Simulation summary

orthorhombic GeS in Pnma; HSE06; calculated smallest direct gap 1.786 eV; vs expt.: smallest direct gap 1.6 eV (single crystal, room-temperature absorption)
delafossite AgTaN2, +0.5% biaxial strain parallel to (11-20); SCAN; calculated smallest direct gap 1.429 eV
GeSiO4 in #65, +1% biaxial strain parallel to (001); HSE06@PBE; calculated smallest direct gap 4.911 eV
tetragonal BaTiO3 in #99; PBE; calculated smallest direct gap 2.357 eV; vs expt.: smallest direct gap 3.13 eV (tetragonal, single crystal, 298 K, from k^2 extrapolation, optical absorption edge)
Sr2CaGa3Si3H3 in #146; r2SCAN; calculated smallest direct gap 1.300 eV
HfZr2TiO8 in #10; PBEsol; calculated smallest direct gap 1.763 eV
GaAlN2 in #6; LDA; calculated smallest direct gap 2.234 eV
LaScO3 in #156; PBEsol; calculated smallest direct gap 3.776 eV; vs expt.: LaScO3 (Pnma): band gap 6.0 eV (onset of optical conductivity)
CsPbCl3 in Pm-3m, on the lattice of CsPbBr3; HSE06@PBE; calculated smallest direct gap 3.357 eV
delafossite ScCuO2 in #166, under an applied pressure of 3 GPa; r2SCAN; calculated smallest direct gap 2.501 eV; vs expt.: ScCuO2 (3-layer polytype, R-3m) at ambient pressure: optical gap 3.88 eV (powder, UV-vis absorption spectra)
CdSnGe2O7 in #5, under biaxial strain of -2.4% in the (001) plane, other dimensions fixed; PBEsol; calculated smallest direct gap 2.267 eV
BiInSb4Te9, sheet, +0.8% biaxial strain in its plane; PBE; calculated smallest direct gap 0.820 eV
Pb3WO5BrCl in #63; PBEsol0; calculated smallest direct gap 4.397 eV
Sn2Ge2SSe3 in #6, -1.5% biaxial strain parallel to (001); r2SCAN; calculated smallest direct gap 0.840 eV
Sc2AlGa3N6 in #8, under an applied pressure of 1.5 GPa; HSEsol; calculated smallest direct gap 3.131 eV
SiGe in #8, +0.8% biaxial strain parallel to (010); PBE; calculated smallest direct gap 0.987 eV
InGa2N3 in I-4m2, -1% biaxial strain in the (001) plane; PBE; calculated smallest direct gap 0.796 eV
Na2Te in #225; PBE; calculated smallest direct gap 2.018 eV
Cs2AgYCl6 in #225, -2% biaxial strain parallel to (001); HSE06@PBE; calculated smallest direct gap 5.698 eV
GaAl3N4 in #6, +2% biaxial strain parallel to (010); LDA; calculated smallest direct gap 3.316 eV; vs expt.: Al0.75Ga0.25N (alloy, wurtzite, P63mc): band gap 5.25 eV (film, 300 K, deep-UV photoluminescence)
Al3PBiSb in #156; PBEsol0; calculated smallest direct gap 0.807 eV
Pb2TiSiO6 in #123; PBEsol; calculated smallest direct gap 1.437 eV
Ba2TiSnO6 in #38, [100] axis strained uniaxially by +2.4%; optB88-vdW; calculated smallest direct gap 1.923 eV
Bi2Se3 in Pnma, -0.8% biaxial strain in the (010) plane; PBE+D3(BJ); calculated smallest direct gap 0.882 eV; vs expt.: unstrained Bi2Se3 (rhombohedral, R-3m): band gap 0.3 eV (single crystal)